First-principles data

Task: estimate the r2SCAN result for tetragonal Pb6TlPd [I4/m].
Answer: volume 29 Å³/atom

Task: estimate the r2SCAN result for ReFeB [Pnma].
Answer: volume 10 Å³/atom

Task: estimate the r2SCAN+rVV10 result for triclinic Ru2Br5Cl13 [P1].
Answer: volume 32 Å³/atom

Q: What does PBE give for hexagonal PtRe3 [P63/mmc]?
A: The volume is 15 Å³/atom.

Q: What does r2SCAN+rVV10 give for monoclinic Ta2S3 [Pm]?
A: The volume is 18 Å³/atom.

Q: What does r2SCAN give for tetragonal Sn2YbEuLi4 [P4/mmm]?
A: The volume is 21 Å³/atom.

In the lab, Ag2Te (P21/c) shows a volume of 22.56 Å³/atom (297 K, diffraction).
Q: What does PBE give for cubic Ag2Te [I4132]?
A: The volume is 137 Å³/atom.

Q: What does HSEsol give for Rb2CuAuBr6 [I4/mmm]?
A: The volume is 31 Å³/atom.

Q: What does vdW-DF-cx give for tetragonal CaAgTeF [P4/nmm]?
A: The volume is 20 Å³/atom.

Q: What does r2SCAN give for RaMgPt2 [I4/mcm]?
A: The volume is 25 Å³/atom.

Task: estimate the r2SCAN result for CoTcO3 [C2/c].
Answer: volume 10 Å³/atom

Q: What does r2SCAN give for monoclinic Cu2Ca3Ba [Pm]?
A: The volume is 34 Å³/atom.

Task: estimate the PBE result for cubic Be2Ta [Fd-3m].
Answer: volume 12 Å³/atom

Q: What does r2SCAN give for orthorhombic Pt3Ti2LiAs3 [Imm2]?
A: The volume is 18 Å³/atom.

Task: estimate the r2SCAN result for tetragonal MgLiAs [P4/nmm].
Answer: volume 20 Å³/atom

Q: What does r2SCAN give for monoclinic VRuLa2O6 [P21/c]?
A: The volume is 12 Å³/atom.